Computed values

| compound | symmetry | case | theory | result | expt. |
|---|---|---|---|---|---|
| alpha-CsCl | Pm-3m | -1.5% biaxial strain in the (111) plane | PBEsol | lattice constant a 4.050 Å; density 4.211 g/cm³; mean distance to the nearest neighbour 3.484 Å; shortest distance from Cs to its first shell of neighbours 3.484 Å; longest distance from Cs to its first shell of neighbours 3.575 Å; strain normal to the (111) plane 1.406 % | unstrained CsCl (B2 (CsCl type), Pm-3m): a = 4.112 Å; unstrained CsCl (cubic, Pm-3m): density = 3.97 g/cm³ |
| C7HfTi6 | R-3m | - | GFN1-xTB (tight binding) | shear modulus (Hill average) 138.4 GPa; Young's modulus (Hill average) 350.5 GPa; elastic constant C11 438.0 GPa; elastic constant C12 158.4 GPa; elastic constant C13 157.7 GPa; elastic constant C33 423.9 GPa | - |
| C6Ge2Mn21 | Fm-3m | - | PBE | energy of formation -0.1 eV per atom | - |
| Br6CdCs2Pb | Fm-3m | ε_biax = +2% in the (001) plane | LAK | hole mass (harmonic mean over directions) 0.532 m_e | - |
| Sb (antimony) | Pm-3m | pressure: 1 GPa | RPBE | volume 30 Å³ per atom | Sb (Pm-3m) at ambient pressure: volume = 31.55 Å³/atom (diffraction) |
| Nb3Te4 | P6_3/m | - | r2SCAN | elastic constant C33 130.7 GPa; elastic constant C44 54.65 GPa; Poisson's ratio (Hill average) 0.242; longitudinal speed of sound in a polycrystal 3.988 km/s; transverse speed of sound in a polycrystal 2.327 km/s; elastic Debye temperature 257.8 K | - |
| AlCdGaSe4 | I-4 | - | r²SCAN+D4 | mean electronic relative permittivity 5.973; long-wavelength refractive index (mean over directions) 2.444; birefringence (extraordinary less ordinary index) 0.005 | - |
| Al4PAs3 | Cm | -2.25% biaxial strain in the (001) plane, other dimensions held | PBE0@PBE | calculated smallest direct gap 3.190 eV | - |
| MnNiSnV | F-43m | pressure: 16 GPa | MACE-MPA-0 (machine-learned potential) | volume 13 Å³ per atom | - |
| Ni3PtSi4 | Pmc2_1 | under uniaxial strain of -2% in the [100] direction | PBE | density of states within about 0.4 eV of the Fermi level 0.288 states/eV per atom; uniaxial stress, positive in tension -2.530 GPa | - |
| Co6NbW | P-6m2 | - | PBEsol | lattice constant a 5.066 Å; lattice constant c 4.062 Å; density 11.59 g/cm³; mean distance to the nearest neighbour 2.452 Å; shortest distance from Nb to its first shell of neighbours 2.534 Å; longest distance from Nb to its first shell of neighbours 2.548 Å | - |
| O8Ti3W | Cm | ε_biax = -0.8% in the (001) plane | PBEsol | volume 11 Å³ per atom | - |